First-principles data

According to DFT-PBEsol, ZnOsNa2C6N6 in Fm-3m, No. 225 has a ΔHf of 0.04 eV atom⁻¹.

At the DFT-r2SCAN level, Sn3Pb5Se8 in R-3m, No. 166 shows a ΔHf of -0.58 eV atom⁻¹.

At the DFT-HSE06 level, Zn4Au2GeSi in P-6m2, No. 187 shows a ΔHf of 0.16 eV atom⁻¹.

At the DFT (LDA) level, Ga4InN3As2 in R3m, No. 160 (remark: doubtful: it includes the strain energy of another functional's geometry) shows a ΔHf of -0.22 eV atom⁻¹.

According to DFT-HSE06, PbMg2ZnSe4 in Pm has a ΔHf of -0.97 eV atom⁻¹.

According to RPA@r²SCAN, Ti2PbSnO6 in I4mm, No. 107 has a ΔHf of -2.45 eV atom⁻¹.

At the DFT-r2SCAN level, PbSiC in P-3m1, No. 164 shows a ΔHf of 0.74 eV atom⁻¹.

At the DFT-r2SCAN level, SrCuAgGeSSe3 in P1 shows a ΔHf of -0.82 eV atom⁻¹.

At the BEEF-vdW level, Ag2GeSeTe2 in Cmc21, No. 36 (remark: doubtful: it includes the strain energy of another functional's geometry) shows a ΔHf of -0.08 eV atom⁻¹.

According to r²SCAN+rVV10, BiPtBaO6 in P312, No. 149 has a ΔHf of -1.35 eV atom⁻¹.

According to DFT-PBEsol, NbTaTi2Ge4As4 in I4mm, No. 107 has a ΔHf of -0.57 eV atom⁻¹.

At the optB86b-vdW level, LaMnFeSi2 in I-4m2 (remark: doubtful: it includes the strain energy of another functional's geometry) shows a ΔHf of -0.50 eV atom⁻¹.

At the DFT-PBEsol level, wurtzite BP shows a ΔHf of -0.43 eV atom⁻¹. In experiments on BP (F-43m), the formation enthalpy is -115.5 kJ/mol, or -0.5984 eV/atom (298 K, fluorine combustion calorimetry).

At the PET-MAD-S 1.6 (machine-learned potential) level, GaInAl2AsSb3 in Amm2, No. 38 shows a ΔHf of -0.25 eV atom⁻¹.

At the optB88-vdW level, Ti3S5Se in R3, No. 146 shows a ΔHf of -1.54 eV atom⁻¹.

According to DFT-HSE06, Pb3SeTe2 in C2/c (remark: doubtful: it includes the strain energy of another functional's geometry) has a ΔHf of -0.50 eV atom⁻¹.

According to rev-vdW-DF2, TaGe2 in I4/mmm has a ΔHf of -0.18 eV atom⁻¹.

According to DFT-r2SCAN, MoWSi2 in P21/m, No. 11 has a ΔHf of -0.21 eV atom⁻¹.

According to DFT-PBEsol, AlGa3NSbAs2 in Pm, No. 6 has a ΔHf of -0.19 eV atom⁻¹.

According to DFT-PBEsol, ZnBeTe2 in Pmn21, No. 31 has a ΔHf of -0.36 eV atom⁻¹.

According to DFT-PBEsol, InSnBr3 in C2/m has a ΔHf of -0.82 eV atom⁻¹.

According to rSCAN, ZrTiGe in Pmm2, No. 25 (remark: doubtful: it includes the strain energy of another functional's geometry) has a ΔHf of -0.66 eV atom⁻¹.

According to r²SCAN+rVV10, Al2Ga4As5Sb in P3m1, No. 156 (remark: doubtful: it includes the strain energy of another functional's geometry) has a ΔHf of -0.39 eV atom⁻¹.

At the BLYP level, ZnNiLa2 in Fm-3m, No. 225 shows a ΔHf of -0.34 eV atom⁻¹.